Computed values

- BiTeCl, 2D sheet, ε = +1.6% along the shortest lattice translation, zero transverse strain: GGA-PBEsol calculated min. direct gap 1.727 eV
- Ca2NH (P-3m1), [11-20]–[1-100] shear strain: +4.5%: GW (G0W0@PBE) calculated min. direct gap 2.393 eV
- RbYHf2O6 (P4/mmm), at the lattice parameters of KYHf2O6: r²SCAN calculated min. direct gap 3.920 eV
- YGaAl2N4 (P3m1): GW (G0W0@PBE) calculated min. direct gap 3.105 eV
- InSc2AlO6 (R3), +1% biaxial strain in the (0001) plane: HSE calculated min. direct gap 5.316 eV
- Y3Au3Sb4 (I-43d), (001) biaxial strain, ε = +1.2%: HSE06@PBE calculated min. direct gap 1.069 eV
- GaSbSeTe2, 2D sheet: HSE03 calculated min. direct gap 1.366 eV
- K2Se5 (P2_12_12_1): PBEsol+D3(BJ) calculated min. direct gap 1.021 eV
- ordered AlP0.25As0.75 (P-43m), +2% axial strain in the [001] direction: GW (G0W0@PBE) calculated min. direct gap 1.810 eV
- Y3GaN4 (P3m1), under 8 GPa: HSE06@PBE calculated min. direct gap 1.711 eV
- TeO2 (P43212): HSE06@PBE calculated min. direct gap 4.171 eV [experiment: smallest direct gap = 3.79 eV (alpha-TeO2 (paratellurite), powder, diffuse reflectance spectroscopy)]
- HfCl4 (P2/c): HSE06@PBE calculated min. direct gap 5.490 eV
- LiTaO3 (Cmcm): GGA-PBE calculated min. direct gap 3.761 eV [experiment: LiTaO3 (R3c): smallest direct gap = 4.9 eV (298 K)]
- YLuAl2O6 (P-3m1), (0001) biaxial strain, ε = -0.8%: r²SCAN calculated min. direct gap 4.661 eV
- MgV2O6 (C2/m), under 8 GPa: HSE03 calculated min. direct gap 3.608 eV
- MgSr2TeO6 (P4/mmm), under 4 GPa: HSE03 calculated min. direct gap 0.606 eV